Computed values

r²SCAN run on Rb2TeO2F4 (I4/m, No. 87) (remark: doubtful: two programs disagree under PBEsol) finished: average volume per atom = 18.9 Å3/atom
Stillinger-Weber (force field) run on ordered ZnS0.5Se0.5 (Pm, No. 6) finished: average volume per atom = 21.4 Å3/atom
PBEsol run on Sn2Cd2S3Se (Pmm2) finished: average volume per atom = 29.6 Å3/atom
PBEsol+D3(BJ) run on EuGe2-type BaSi2 finished: average volume per atom = 23.7 Å3/atom; vs observed: volume = 25.20 Å³/atom (diffraction)
PET-OMAD-S+D3(BJ) (machine-learned potential) run on 36H-SiC, +1% biaxial strain in the (0001) plane finished: average volume per atom = 10.3 Å3/atom; vs observed: unstrained SiC (P3m1): volume = 10.33 Å³/atom (diffraction)
PBEsol run on Zr3Ta3Si4 (Amm2) finished: average volume per atom = 16.7 Å3/atom
rVV10 run on TiTaSTe3 (P3m1) finished: average volume per atom = 26.0 Å3/atom
r²SCAN run on TiTaO4 (Pnc2, No. 30) finished: average volume per atom = 11.3 Å3/atom
LDA run on In4S2Se3Te (Pm, No. 6), at 4.5 GPa finished: average volume per atom = 22.5 Å3/atom
r2SCAN+D3(BJ) run on C7H5P (Pc, No. 7), at 1.5 GPa finished: average volume per atom = 10.5 Å3/atom
rVV10 run on C18H14O2S2 (P-1, No. 2), at 1 GPa finished: average volume per atom = 9.6 Å3/atom; vs observed: C18H14O2S2 (P-1) at ambient pressure: volume = 10.94 Å³/atom (293 K, diffraction)
PBEsol run on Fe3Tl2B2 (Cmmm, No. 65) finished: average volume per atom = 12.7 Å3/atom
PBEsol run on NaSrHgBi (F-43m, No. 216) finished: average volume per atom = 29.5 Å3/atom
r²SCAN run on TiFeGa (I4mm, No. 107) (remark: doubtful) finished: average volume per atom = 14.0 Å3/atom
LDA run on PuSb (Pm-3m, No. 221) finished: average volume per atom = 24.3 Å3/atom; vs observed: PuSb (Fm-3m): volume = 30.15 Å³/atom (diffraction)
r²SCAN run on Zn3FeS4 (I-42m, No. 121) finished: average volume per atom = 19.6 Å3/atom